Computed values

Within RPBE+D3, Te replacing As (TeAs) (next to 4 In) in In2GaAs2Sb [P3m1, #156] (site fraction 1/8) is found to have a density of states within about 0.4 eV of the Fermi level of 0.129 states/eV per atom.

A neutral Al vacancy defect (VAl) (next to 3 Ag and 9 Al) in AgAl6 [C2/m, #12] (28-atom cell, Al-rich growth conditions) was studied in GGA-PBEsol (remark: doubtful), where its formation energy equals 0.65 eV.

Within GGA-PBEsol, the (111) surface of L12 PtNi3 [Pm-3m] (10.6 Å film) is found to have a net magnetic moment of 0.65 μB/atom.

Within CHGNet 0.3.0 (machine-learned potential), NiCuO4 [Imma, #74] is found to have a volume of 11.3 Å³/atom.

BaCa2NBi [P4/mmm, #123] was studied in PBE+D4, where its bulk modulus equals 47 GPa.

Hf2Ta3CN4 [Cm] was studied in PET-OMat-S (machine-learned potential), where its bulk modulus equals 273 GPa.

A neutral Ga-on-As antisite defect (GaAs) in GaAl2AsSb2 [Cm, #8] (30-site supercell, all Δμ = 0 relative to the elemental phases) was studied in PET-OMAD-S (machine-learned potential), where its formation energy equals 2.04 eV.

HfWN2 [P-6m2, #187] was studied in GGA-PBE, where its density of states within about 0.2 eV of the Fermi level equals 0.157 states/eV per atom and its mean Fermi velocity equals 2.627 10⁵ m/s.

Within revTPSS, a neutral O interstitial in Ag2BiO3 [Pc] (24-atom cell, from the pure elements) (remark: doubtful: it includes the strain energy of another functional's geometry) is found to have a formation energy of 0.89 eV.

Within GGA-PBEsol, a neutral Ag vacancy defect (VAg) (next to 1 Bi, 3 In and 10 Li) in Li4Ag2InBi [R3m, #160] (32-site supercell, all Δμ = 0 relative to the elemental phases) is found to have a formation energy of 1.03 eV.

The (001) surface of orthorhombic Ag2SO4 [Fddd] (9.2 Å film) was studied in LAK, where its theoretical band gap equals 1.87 eV. Experimentally, Ag2SO4 (Fddd) has an optical gap of 3.86 eV (at room temperature, by diffuse reflectance, on a polycrystalline sample).

Te replacing Se (TeSe) (next to 3 Nb) in NbMoSe4 [P-6m2, #187] (site fraction 1/16) was studied in r2SCAN+rVV10 (remark: doubtful: it includes the strain energy of another functional's geometry), where its substitution energy equals 0.89 eV.

Sn replacing Al (SnAl) in Al2Cu [P-3m1, #164] (site fraction 1/18) was studied in GGA-PBE (remark: doubtful: it includes the strain energy of another functional's geometry), where its substitution energy equals 0.88 eV.

the rocksalt magnesium selenide(110) surface (t_film = 9.7 Å) was studied in GGA-PBE, where its theoretical band gap equals 0.75 eV. As measured, bulk MgSe (zincblende, F-43m) has a band gap of 4.0 eV.

stannous oxide (SnO) [Pmn21, #31] was studied in r2SCAN+D3(BJ), where its lattice constant a equals 3.306 Å, its lattice constant b equals 5.737 Å, its lattice constant c equals 4.050 Å, its density equals 5.825 g/cm³, its mean distance to the nearest neighbour equals 2.121 Å and its mean spacing of the layers equals 5.737 Å. Experimentally, SnO (tP4, P4/nmm) has a density of 6.45 g/cm³.

Within LDA, RuCoGeSi [P21, #4] is found to have a net magnetic moment of 0.16 μB/atom.

CdInGaO4 [Imma, #74] was studied in GGA-PBE, where its density equals 6.529 g/cm³, its mean distance to the nearest neighbour equals 2.084 Å, its lattice constant a equals 6.267 Å, its lattice constant b equals 6.488 Å, its lattice constant c equals 9.032 Å and its mean distance from In to its 6 nearest neighbours equals 2.193 Å.

Within GGA-PBEsol, Nb replacing Zr (NbZr) in Co2ZrSi2 [I4/mmm, #139] (site fraction 1/5) is found to have a substitution energy of 1.32 eV.

Within HSE06@PBE, the (010) surface of HfSnO4 [Cmmm] (13.7 Å film) is found to have a theoretical smallest direct gap of 3.713 eV.

Within optB88-vdW, Mg2GeSnN4 [Pc] is found to have a mean electron effective mass of 0.19 m_e.

Within revTPSS, La substituting for Ba (site 1 of 2) in BaNbO3 [P63/mmc] (1 in 6) (remark: doubtful: it includes the strain energy of another functional's geometry) is found to have a substitution energy of 0.05 eV.

Within r²SCAN, a (001)-oriented surface of platinum digermanide (PtGe2) [Pnnm, #58] (t_film = 4.4 Å) is found to have a work function of 4.82 eV.

Within LDA, CuPt-ordered In0.5Ga0.5Sb is found to have a formation energy of -0.08 eV/atom.

AlGa2N3 [Cmc21, #36] was studied in HSE06@PBE, where its theoretical band gap equals 3.78 eV. When AlGa2N3 (alloy, P63mc) is measured, the band gap is 4.09 eV (film, photoluminescence peak).